Simulation summary

Al₃InAs₄ in P4̄3m (uniaxial [001] strain of +0.8%) was studied in DD-r²SCANH, where its computed direct gap E_g,dir equals 2.275 eV. Within HISS, AgAuSe2 in C2/m (on the lattice of AgAuS2) (remark: doubtful) is found to have a computed direct gap E_g,dir of 1.762 eV. Within DFT-PBEsol, BiSc₂KO₆ in R3 (P = 8 GPa) is found to have a computed direct gap E_g,dir of 1.437 eV. CdHgSSe in Pmm2 was studied in hybrid DFT (HSE06), where its computed direct gap E_g,dir equals 0.851 eV. NbTaIn₂O₈ in P2 (ε_biax = -0.75% in the (010) plane) was studied in vdW-DF2, where its computed direct gap E_g,dir equals 3.516 eV. tetragonal BaO₂ in I4/mmm (+1.5% uniaxial deformation along [110], cell otherwise fixed) was studied in SCAN0, where its computed direct gap E_g,dir equals 4.772 eV. HgCdS₂ in P3m1 (+2.4% (0001) biaxial strain, out-of-plane dimension fixed) was studied in HSE06@PBE, where its computed direct gap E_g,dir equals 1.056 eV. WSnO₅ in Amm2 (same cell size and shape as IrWO₅) was studied in hybrid DFT (HSE06) (remark: doubtful), where its computed direct gap E_g,dir equals 1.418 eV. SnHf₃O₈ in C2/m was studied in DFT (LDA), where its computed direct gap E_g,dir equals 2.781 eV. LuRbS₂ in P6₃/mmc was studied in DFT (LDA), where its computed direct gap E_g,dir equals 2.720 eV. Within AM05, Ga₄Pb₃BaO₁₀ in P1 is found to have a computed direct gap E_g,dir of 2.477 eV. Sc4S4TeSe in C2/m was studied in r²SCAN+rVV10, where its computed direct gap E_g,dir equals 1.680 eV. Within hybrid DFT (HSE06), RbCl₂ in I4/mmm is found to have a computed direct gap E_g,dir of 4.253 eV. Within hybrid DFT (HSE06), MgTe in F-43m is found to have a computed direct gap E_g,dir of 3.272 eV. Experimentally, it has a band gap of 3.5 eV (quoted in the Experimental column of Table 1). InMn₂CuS₄ in I4̄2m (same cell size and shape as CuMn₂InSe₄) was studied in B3LYP, where its computed direct gap E_g,dir equals 2.221 eV and its largest local spin magnetic moment μ_spin equals 4.544 Bohr magnetons. Within hybrid DFT (HSE06), chalcopyrite ZnSnN2 in I-42d (-1% biaxial strain in the (001) plane) is found to have a computed direct gap E_g,dir of 1.226 eV, a strain energy of 1.516 meV/atom and a mean in-plane stress (negative in compression) of -1.821 GPa. Within DFT-PBEsol, Zn₂SSe in P4̄m2 is found to have a computed direct gap E_g,dir of 1.556 eV. Within hybrid DFT (HSE06), AlGa₃InAs₂Sb₃ in Cm (P = 4.5 GPa) is found to have a computed direct gap E_g,dir of 1.274 eV. Within DFT (r2SCAN), Al5P3As2 in I-4m2 is found to have a computed direct gap E_g,dir of 1.959 eV. Within DFT-PBEsol, TlPS2Se2 in P1 is found to have a computed direct gap E_g,dir of 0.964 eV. Within hybrid DFT (HSE06), HfHgCuNaSSe₃ in P1 is found to have a computed direct gap E_g,dir of 1.785 eV and a harmonic average of the effective mass of holes over crystal directions of 1.416 m₀. Within DFT (r2SCAN), IrRbS₂ in R3̄m (same cell size and shape as KIrS₂) is found to have a computed direct gap E_g,dir of 1.718 eV. In4AlAs3Sb2 in Cm was studied in DFT (r2SCAN), where its computed direct gap E_g,dir equals 0.179 eV. ZrRb₂Cl₂Br₄ in C2/m (uniaxial [010] strain of +1%) was studied in DFT (r2SCAN), where its computed direct gap E_g,dir equals 3.296 eV.